DFT results

crystal, symmetry, case, functional, result, lab value
In12(NF6)(PF6)11, P-3m1, -, r2SCAN, ρ 3.60 g/cm³; decomposition energy (negative if stable) 228 meV/atom; crystal binding energy relative to isolated atoms 3.84 eV/atom, -
Y5AgTe4, I4/m, neutral Ag vacancy, r2SCAN+rVV10, vacancy-induced change in total magnetic moment 0.00 μ_B, -
Ti2Co3Pt3, Pmmm, -, r2SCAN, ρ 13.23 g/cm³; decomposition energy (negative if stable) 14 meV/atom; crystal binding energy relative to isolated atoms 5.70 eV/atom; electronic DOS g(EF) 0.32 per eV per atom, -
Hf8TaTe7Se32, C2/m, -, HSE06, calculated VBM–CBM gap 0.43 eV, -
Bi2Te2O7, C2/m, -, r2SCAN, ρ 7.04 g/cm³; decomposition energy (negative if stable) 52 meV/atom; crystal binding energy relative to isolated atoms 3.81 eV/atom, -
Ti5Al2C3, R-3m, dilute Be solute, r2SCAN, enthalpy of solution of Be substituting for C 2.38 eV; E_sol(Be_C) at the solubility limit 2.63 eV; change in supercell volume on replacing one carbon atom with beryllium 6.0 Å^3, -
(40-1)-oriented CsBi5S8 surface, C2/m, -, r2SCAN, surface energy γ 0.22 J/m², -
C15 CaPt2, Fd-3m, (211) surface, r2SCAN, surface energy γ 1.46 J/m², -
Sr3GeO5, P4/ncc, -, r2SCAN, self-trapped hole level depth 1.94 eV; stabilisation energy of the self-trapped hole relative to the delocalised hole 0.84 eV; energy level above the VBM of a hole self-trapped on O 1.94 eV, -
La2Ni3Zn, Fmmm, -, r2SCAN, bulk modulus B0 82 GPa, -
Ca3Bi2Ge3O12, Ia-3d, -, HSE06, calculated VBM–CBM gap 4.06 eV, -
BeGeN2, Pna21, -, G0W0 from r2SCAN, quasi-particle gap from single-shot GW 5.49 eV, "BeGeN2 (Pmc21): band gap 4.9 eV (powder, diffuse reflectance)"
Ga4GeSb2Se, I-42m, -, r2SCAN+rVV10, ρ 5.39 g/cm³; decomposition energy (negative if stable) 27 meV/atom; crystal binding energy relative to isolated atoms 3.31 eV/atom, -
Mg2In2Te2Se3, P-3m1, -, r2SCAN+rVV10, ρ 5.03 g/cm³; crystal binding energy relative to isolated atoms 3.36 eV/atom, -
MgCd2ZnTe4, I-4, -, HSE06+D3, volume 31.5 Å³/atom, -
(151)-oriented ScIn2 surface, Cmmm, -, r2SCAN+rVV10, work function φ 3.99 eV, -
Zr2Ni2GaSb, I-42d, -, r2SCAN+rVV10, shear elastic modulus 83 GPa; Young's modulus E 209 GPa, -
Ge2SiSe6, C2/c, Ga on Ge's site, "r2SCAN+rVV10, against HSE06's band edges", distance of the deepest charge transition level from the closer band edge 0.41 eV; dopant acceptor level above the VBM 0.41 eV, -
potassium fluoride, Fm-3m, -, r2SCAN+rVV10, self-trapped hole level depth 4.23 eV; stabilisation energy of the self-trapped hole relative to the delocalised hole 1.147 eV, -
Sc2Rh, I4/mmm, (001) surface, r2SCAN, work function φ 3.56 eV, -
Hf3Sb, I-4, -, r2SCAN+rVV10, formation energy from the elements -0.46 eV/atom, -
Th2C, R-3m, -, vdW-DF3-opt2, formation energy from the elements -0.24 eV/atom, -
Cs5Au6, Cmmm, -, r2SCAN, shear elastic modulus 7 GPa; Young's modulus E 19 GPa, -
half-Heusler LiMgSb, F-43m, -, r2SCAN, shear elastic modulus 10 GPa; Young's modulus E 27 GPa, -